We ran PBE+U on NdGdBiSb3 [C2/m] and found that its lattice constant a is 6.183 Å, its lattice constant b is 6.293 Å, its lattice constant c is 18.30 Å and its β of the conventional cell is 90.40 °.
We ran r2SCAN meta-GGA on HgPbTe<sub>3</sub>Zn [I4mm] (pressurized to 3 GPa) and found that its lattice constant a is 4.296 Å, its lattice constant c is 17.89 Å, its density is 8.612 g/cm³, its mean distance to the nearest neighbour is 2.891 Å, its shortest distance from Te to its first shell of neighbours is 2.743 Å and its longest distance from Te to its first shell of neighbours is 3.172 Å.
Experimentally, Ba2UCuO6 (I4/mmm) has a = 5.785, c = 8.842 Å. When Ba2UCuO6 [I4/mmm] is calculated with DFT (PBEsol), the lattice constant a is 5.726 Å, the lattice constant c is 8.869 Å, the density is 7.678 g/cm³ and the mean distance to the nearest neighbour is 2.161 Å.
When Nb6Cr [C2/m] (+1% biaxial strain in the (010) plane) is calculated with r2SCAN meta-GGA, the lattice constant a is 10.34 Å, the lattice constant b is 3.195 Å, the lattice constant c is 7.381 Å, the density is 8.410 g/cm³, the mean distance to the nearest neighbour is 2.732 Å and the shortest distance from Nb to its first shell of neighbours is 2.693 Å.
We ran DFT (PBEsol) on Cu<sub>2</sub>O<sub>3</sub>Sr [Pmmn] (pressurized to 20 GPa) and found that its lattice constant a is 3.818 Å, its lattice constant b is 11.26 Å, its lattice constant c is 3.097 Å, its density is 6.554 g/cm³, its mean distance to the nearest neighbour is 1.950 Å and its shortest distance from Sr to its first shell of neighbours is 2.456 Å.
When AgPt<sub>3</sub>Zn<sub>2</sub> [P4/mmm] is calculated with r2SCAN meta-GGA, the lattice constant a is 2.854 Å, the lattice constant c is 10.96 Å, the density is 15.33 g/cm³ and the mean distance to the nearest neighbour is 2.670 Å.
In experiments on UBiTe (P4/nmm), a = 4.434, c = 9.157 Å (ZrSiS type). When UBiTe [P4/nmm] is calculated with DFT (PBEsol), the lattice constant a is 4.343 Å, the lattice constant c is 8.924 Å, the density is 11.34 g/cm³, the mean distance to the nearest neighbour is 3.113 Å, the shortest distance from Te to its first shell of neighbours is 3.134 Å and the longest distance from Te to its first shell of neighbours is 3.148 Å.
When CuNiO2 [C2/m] (spins parallel) is calculated with DFT (PBEsol), the lattice constant a is 5.279 Å, the lattice constant b is 2.812 Å, the lattice constant c is 5.471 Å, the density is 6.895 g/cm³ and the mean distance to the nearest neighbour is 1.974 Å.
When Hf5TaVC3 [P3m1] (at 1.5 GPa) is calculated with r2SCAN meta-GGA, the lattice constant a is 3.199 Å, the lattice constant c is 17.93 Å, the density is 12.12 g/cm³, the mean distance to the nearest neighbour is 2.330 Å, the shortest distance from C to its first shell of neighbours is 2.160 Å and the longest distance from C to its first shell of neighbours is 2.318 Å.
We ran r2SCAN meta-GGA on Ag2BiGaSe4 [P-1] (C2/m order) and found that its lattice constant a is 3.958 Å, its lattice constant b is 6.945 Å, its lattice constant c is 6.955 Å, its density is 7.474 g/cm³ and its mean distance to the nearest neighbour is 2.753 Å.
We ran r2SCAN meta-GGA on Cr<sub>2</sub>S<sub>4</sub>Zr [C2/m] (ferromagnetic order) and found that its lattice constant a is 13.43 Å, its lattice constant b is 3.526 Å, its lattice constant c is 6.195 Å, its density is 4.120 g/cm³, its mean distance to the nearest neighbour is 2.444 Å and its β of the conventional cell is 117.3 °.
We ran r2SCAN meta-GGA on ordered Cu<sub>3</sub>VS<sub>2</sub>Te<sub>0.5</sub>Se<sub>1.5</sub> [Cm] (+1% (001) biaxial strain) and found that its lattice constant a is 13.44 Å, its lattice constant b is 8.054 Å, its lattice constant c is 7.637 Å, its density is 4.761 g/cm³, its mean distance to the nearest neighbour is 2.281 Å and its shortest distance from Se to its first shell of neighbours is 2.337 Å.
In the lab, unstrained TiCr2AlC2 (P63/mmc) shows a density of 5.04 g/cm³ (ceramic). In the lab, unstrained TiCr2AlC2 (P63/mmc) shows a = 2.926, c = 17.867 Å (295 K, powder X-ray diffraction). When TiCr2AlC2 [P63/mmc] (-1% uniaxial strain along [0001]) is calculated with DFT (PBEsol), the lattice constant a is 2.891 Å, the lattice constant c is 17.50 Å, the density is 5.318 g/cm³, the mean distance to the nearest neighbour is 2.092 Å, the shortest distance from C to its first shell of neighbours is 1.943 Å and the longest distance from C to its first shell of neighbours is 2.125 Å.
When Nb<sub>2</sub>Pd<sub>3</sub>Pt<sub>3</sub> [Pmmm] is calculated with r2SCAN meta-GGA, the lattice constant a is 3.920 Å, the lattice constant b is 3.926 Å, the lattice constant c is 8.030 Å, the density is 14.65 g/cm³ and the mean distance to the nearest neighbour is 2.774 Å.
As measured, unstrained ZnSnAs2 (I-42d) has a = 5.851, c = 11.703 Å (experimental value quoted from earlier work) and a density of 5.53 g/cm³ (298 K, pycnometry). We ran HSE06 hybrid DFT on chalcopyrite ZnSnAs2 [I-42d] (-1.5% biaxial strain in the (001) plane) and found that its lattice constant a is 5.791 Å, its lattice constant c is 11.95 Å, its density is 5.534 g/cm³, its mean distance to the nearest neighbour is 2.502 Å, its shortest distance from As to its first shell of neighbours is 2.467 Å and its longest distance from As to its first shell of neighbours is 2.606 Å.
Experiment gives Co2FeGe (Fm-3m) a = 5.743 Å. We ran DFT (PBEsol) on Heusler Co<sub>2</sub>FeGe and found that its lattice constant a is 5.649 Å, its density is 9.079 g/cm³, its mean distance to the nearest neighbour is 2.446 Å, its shortest distance from Co to its first shell of neighbours is 2.446 Å and its longest distance from Co to its first shell of neighbours is 2.446 Å.
When Bi<sub>4</sub>S<sub>7</sub>Sn [Cm] (-3% [100] uniaxial strain) is calculated with HSE06 hybrid DFT, the lattice constant a is 13.41 Å, the lattice constant b is 4.026 Å, the lattice constant c is 11.97 Å, the density is 6.226 g/cm³, the mean distance to the nearest neighbour is 2.717 Å and the shortest distance from S to its first shell of neighbours is 2.607 Å.
When F<sub>4</sub>MnZn [Pnc2] is calculated with HSE06 hybrid DFT (remark: not the ground state), the lattice constant a is 5.283 Å, the lattice constant b is 4.845 Å, the lattice constant c is 5.777 Å, the density is 4.409 g/cm³ and the mean distance to the nearest neighbour is 2.031 Å.
We ran r2SCAN meta-GGA on AlAs<sub>2</sub>In<sub>2</sub>Sb [P-3m1] (-1% (0001) biaxial strain) and found that its lattice constant a is 3.905 Å, its lattice constant c is 10.35 Å, its density is 6.419 g/cm³, its mean distance to the nearest neighbour is 2.780 Å, its shortest distance from Al to its first shell of neighbours is 2.666 Å and its longest distance from Al to its first shell of neighbours is 2.666 Å.
We ran r2SCAN meta-GGA on Ba<sub>4</sub>Ga<sub>3</sub>Ge [Pmm2] and found that its lattice constant a is 4.428 Å, its lattice constant b is 4.984 Å, its lattice constant c is 12.66 Å, its density is 4.940 g/cm³ and its mean distance to the nearest neighbour is 3.064 Å.
When Co<sub>3</sub>Fe<sub>2</sub>Mn<sub>3</sub> [Pmm2] is calculated with DFT (PBEsol) (remark: doubtful), the lattice constant a is 2.445 Å, the lattice constant b is 3.903 Å, the lattice constant c is 8.503 Å, the density is 9.279 g/cm³ and the mean distance to the nearest neighbour is 2.402 Å.
When AsB<sub>7</sub>N<sub>3</sub>P<sub>3</sub> [Imm2] (+2.4% [001] uniaxial strain) is calculated with r2SCAN meta-GGA, the lattice constant a is 2.962 Å, the lattice constant b is 2.969 Å, the lattice constant c is 30.07 Å, the density is 3.586 g/cm³, the mean distance to the nearest neighbour is 1.800 Å and the shortest distance from B to its first shell of neighbours is 1.705 Å.
When Au<sub>2</sub>ClF<sub>3</sub> [C2] (C2 ordering, 50% unlike pairs) is calculated with rVV10, the lattice constant a is 6.176 Å, the lattice constant b is 6.429 Å, the lattice constant c is 5.420 Å, the density is 7.552 g/cm³ and the mean distance to the nearest neighbour is 2.181 Å.
We ran r2SCAN meta-GGA on Ru<sub>2</sub>WZn [Fm-3m] and found that its lattice constant a is 6.077 Å, its density is 13.36 g/cm³ and its mean distance to the nearest neighbour is 2.632 Å.
We ran HSE06 hybrid DFT on Br<sub>2</sub>CdI<sub>4</sub>InRb [C2] (+0.75% (001) biaxial strain) and found that its lattice constant a is 7.378 Å, its lattice constant b is 13.28 Å, its lattice constant c is 8.021 Å, its density is 4.154 g/cm³, its mean distance to the nearest neighbour is 2.905 Å and its shortest distance from I to its first shell of neighbours is 2.917 Å.
We ran r2SCAN meta-GGA on Lu2SSe2 [Immm] (-1% uniaxial strain along [001]) and found that its lattice constant a is 3.897 Å, its lattice constant b is 5.574 Å, its lattice constant c is 11.89 Å, its density is 6.941 g/cm³, its mean distance to the nearest neighbour is 2.732 Å and its shortest distance from Lu to its first shell of neighbours is 2.700 Å.
When RhCo4 [I4/m] is calculated with DFT (PBEsol), the lattice constant a is 5.618 Å, the lattice constant c is 3.548 Å, the density is 10.04 g/cm³ and the mean distance to the nearest neighbour is 2.455 Å.
We ran r2SCAN meta-GGA on SnSi8C [R3m] and found that its lattice constant a is 3.784 Å, its lattice constant c is 47.00 Å, its density is 3.038 g/cm³, its mean distance to the nearest neighbour is 2.253 Å, its shortest distance from Sn to its first shell of neighbours is 2.484 Å and its longest distance from Sn to its first shell of neighbours is 2.581 Å.
When InNSc3 (Pm-3m) at ambient pressure is measured, a = 4.45 Å (powder). We ran r2SCAN meta-GGA on antiperovskite InNSc<sub>3</sub> [Pm-3m] (pressurized to 3 GPa) and found that its lattice constant a is 4.426 Å, its density is 5.050 g/cm³, its mean distance to the nearest neighbour is 2.396 Å, its shortest distance from Sc to its first shell of neighbours is 2.213 Å, its longest distance from Sc to its first shell of neighbours is 2.213 Å and its change in volume is -2.490 %.
Experimentally, V3CAs (Cmcm) has a = 3.128, b = 10.14, c = 7.699 Å (diffraction, on the paper's own axes). We ran r2SCAN meta-GGA on V3CAs [Cmcm] and found that its lattice constant a is 3.134 Å, its lattice constant b is 10.02 Å, its lattice constant c is 7.631 Å, its density is 6.645 g/cm³ and its mean distance to the nearest neighbour is 2.110 Å.
We ran HSE06 hybrid DFT on Cl<sub>6</sub>CsInPb [P312] and found that its lattice constant a is 7.211 Å, its lattice constant c is 7.530 Å, its density is 3.269 g/cm³, its mean distance to the nearest neighbour is 2.689 Å, its shortest distance from Cl to its first shell of neighbours is 2.538 Å and its longest distance from Cl to its first shell of neighbours is 2.538 Å.
When C7H5P [Pc] is calculated with HSE06+D3, the lattice constant a is 4.029 Å, the lattice constant b is 5.781 Å, the lattice constant c is 13.96 Å, the density is 1.232 g/cm³, the mean distance to the nearest neighbour is 1.163 Å and the β of the conventional cell is 95.48 °.